Simulation summary

- ordered AlP0.5As0.5 (R3m), (0001) biaxial strain, ε = -2.4%: DFT-PBEsol ΔE vs. the undeformed cell 13.96 meV atom⁻¹, average in-plane normal stress (+ tensile, − compressive) -4.417 GPa
- ordered Ge0.25Si0.75O2 (C2/m): DFT (LDA) computed Eg (direct) 3.680 eV
- Lu2Sn2O7 (Fd-3m): DFT-r2SCAN (remark: doubtful: it includes the strain energy of another functional's geometry) E_form -2.9 eV/atom
- CGe2O6 (C222): DFT-PBE volumetric mass density 3.450 g/cc, mean NN distance 1.559 angstrom, cell length a 5.085 angstrom, b lattice parameter 8.631 angstrom, length of lattice vector c 5.554 angstrom
- GaTe (gallium telluride), 2D form, +1% in-plane biaxial strain: r²SCAN+rVV10 mh* (harmonic average over directions) 1.670 mₑ
- ordered W0.5Mo0.5STe (P-6m2): PET-OMAD-S+D3(BJ) (machine-learned potential) volume 19 A^3/atom
- K2TaNbO6 (P4/mmm): DFT-PBEsol wavenumber of the lowest-lying optical phonon at the Brillouin zone centre (negative if imaginary) -166.9 cm^-1, direction-averaged optical dielectric constant 5.989
- ordered In0.2Ga0.8Sb (R3m), (0001) biaxial strain, ε = -2%: DFT-PBEsol volume 29 A^3/atom
- ordered Sc0.5In0.5N (P4/mmm): DFT-PBE (remark: doubtful) mh* (harmonic average over directions) 0.510 mₑ
- BiVO4 (bismuth vanadate) (P-4m2): DFT-r2SCAN (remark: doubtful: it includes the strain energy of another functional's geometry) E_form -1.6 eV/atom
- LuIn3 (Pm-3m): DFT-PBE compression modulus 53 GPa
- PtTe (R-3m), +1% biaxial strain in the (0001) plane: PBE+D3(BJ) volume 22 A^3/atom [experiment: unstrained PtTe (R-3m): volume = 22.65 Å³/atom (diffraction)]
- B2 AuMg: DFT-PBEsol density of states N(E) averaged over approximately EF ± 0.2 eV 0.281 states/eV per atom, average Fermi velocity 13.45 10⁵ m/s
- InS (indium monosulfide) (P6_3/mmc), under 1.5 GPa pressure: PBE+D3(BJ) volumetric mass density 4.684 g/cc, mean NN distance 2.709 angstrom, minimum In–neighbor distance d_min 2.709 angstrom [experiment: InS (Pnnm) at ambient pressure: density = 5.18 g/cm³]
- ilmenite cadmium metastannate: DFT-PBEsol volume 13 A^3/atom
- F2HIn (P4/mmm), (001) biaxial strain, ε = -1.6%: PBEsol+D3(BJ) volume 16 A^3/atom
- terbium nickel germanide Tb2Ni6Ge5 (I4/mmm): DFT-PBE cell length a 4.017 angstrom, length of lattice vector c 25.16 angstrom
- potassium thallium aluminum chloride KTlAl2Cl8 (Cmmm): DFT-PBEsol volume 26 A^3/atom
- intermetallic Ti2W2Cu (Cm), +1% uniaxial strain parallel to [010]: EAM (force field) (remark: doubtful: it relaxed to a cell whose proportions differ from the given one's by over 8%) volume 16 A^3/atom
- trigonal selenium: DFT (LDA) computed Eg (direct) 0.387 eV [experiment: smallest direct gap = 1.95 eV (at an unstated temperature)]
- rhenium molybdenum oxide ReMoO6 (P4/nmm): DFT-PBEsol volume 13 A^3/atom
- O6Pb2SrTe (Fm-3m): SevenNet-l3i5 (machine-learned potential) volume 16 A^3/atom
- ferroelectric orthorhombic hafnium oxide: DFT-r2SCAN compression modulus 223 GPa [experiment: HfO2 (PbCl2 type, Pnma): bulk modulus = 340 GPa]
- body-centered cubic tantalum, under 4.5 GPa pressure: EAM (force field) volume 18 A^3/atom [experiment: Ta (Im-3m) at ambient pressure: volume = 18.06 Å³/atom (diffraction)]